RPBE gives sodium bromate [P213, No. 198] an elastic modulus C33 of 30.8 GPa, an elastic modulus C44 of 11.2 GPa and an elastic modulus C66 of 11.2 GPa. In the lab, it shows a C44 of 15 GPa (cubic, single crystal, 298 K).

vdW-DF2 predicts that Ba2V4Te3O18 [C2/c, No. 15] has a cell length a of 20.748 Å, a lattice constant b of 5.800 Å, a lattice parameter c of 15.005 Å and an interaxial angle β of 99.18 °.

GGA-PBE gives thallium bismuth sulfide [R-3m, No. 166] a volume per atom of 28 Å³/atom. Experimentally, TlBiS2 (R-3m) has a volume of 26.59 Å³/atom (295 K, diffraction).

B3LYP predicts that Pb3O4 [P42/mbc] has a cell length a of 9.101 Å and a lattice parameter c of 6.724 Å. Experiment gives it a = 8.8, c = 6.56 Å (minium).